GLLB-SC gives tetragonal SrTiO3 [I4/mcm] (under biaxial strain of -2% in the (001) plane) (remark: doubtful) an average electron effective mass of 0.83 mₑ. As measured, unstrained SrTiO3 (I4/mcm) has an electron mass of 1.5 m_e (single crystal, quantum oscillations).

SevenNet-0 (machine-learned potential) gives HfVSe4 [Pc] a ΔEf of -0.85 eV/atom.

DFT-PBEsol predicts that MnAl2Te4 [Fmm2] (-2.4% biaxial strain in the (001) plane) has a longest center-to-vertex distance in the Te coordination polyhedron of 2.657 angstrom.

DFT-PBEsol predicts that a two-dimensional structure of Ga2SeTe2 (at the lattice parameters of Sc2SeTe2) has an E_vac − EF of 5.29 eV.

DFT-PBE gives ordered Al0.5In0.5GaO3 [Cm] a ⟨dNN⟩ (Al site, 6-fold coordination) of 1.983 angstrom.

WC predicts that Fe9PtNi2 [P4/mmm] (P = 5 GPa) has a density of states N(E) averaged over approximately EF ± 0.4 eV of 1.224 states/eV per atom, a spin polarization near the Fermi level of -23.37 % and a largest on-site spin moment of 2.485 μ_B.

DFT-PBE gives PtNi3GeSi3 [Pm] (under biaxial strain of -0.8% in the (001) plane) a density of states N(E) averaged over approximately EF ± 0.2 eV of 0.342 states/eV per atom, an E(ε) − E(0) of 1.452 meV atom⁻¹ and a mean in-plane stress σ∥ (positive = tensile) of -2.050 GPa.

PBE+D3(BJ) gives ZrPtS4 [P2/m] a ΔEf of -0.96 eV/atom.

rigid-ion Morse (force field) predicts that LiNbO3-type MgSnO3 (ε_[0001] = -2%, uniaxial) has a mean atomic volume of 11.1 Å3/atom.

DFT-PBEsol predicts that Sr2TiGeO6 [Fm-3m] has a mass density of 5.706 g/cm³, an average nearest-neighbor distance of 2.068 angstrom, a lattice constant a of 7.697 angstrom and a ⟨dNN⟩ (Ti site, 6-fold coordination) of 1.950 angstrom.

DFT-r2SCAN gives a two-dimensional structure of ZnSnBr6 (biaxial in-plane strain ε = +4%) an E_vac − E_CBM of 5.17 eV.

PBE+U gives Ca4Mn9O17 [C2] a net magnetization of 1.23 μ_B/atom.

RPBE gives InGaN2 [Cm] (+3% uniaxial strain along [100], other dimensions held) (remark: doubtful: the gap is so narrow that the bands may be inverted) a hole conductivity effective mass (directional harmonic mean) of 0.098 mₑ.

DFT-PBE predicts that ordered In0.5Ga0.5Se0.5Te0.5 [Amm2] has a ΔEf of -0.39 eV/atom.

PET-OMat-S (machine-learned potential) predicts that Ta2Nb4CN2 [C2] (-1% uniaxial strain along [001]) has an E(ε) − E(0) of 1.131 meV atom⁻¹ and a uniaxial stress (+ tensile, − compressive) of -2.635 GPa.

DFT-PBEsol predicts that ordered Hf0.75Zr0.25O2 [Pmm2] (under biaxial strain of -1.6% in the (100) plane) has a lattice constant a of 3.607 angstrom, a b lattice parameter of 7.007 angstrom, a cell parameter along the c axis of 5.060 angstrom, a mass density of 9.800 g/cm³, an average nearest-neighbor distance of 2.061 angstrom and a minimum first-shell distance around O of 2.048 angstrom.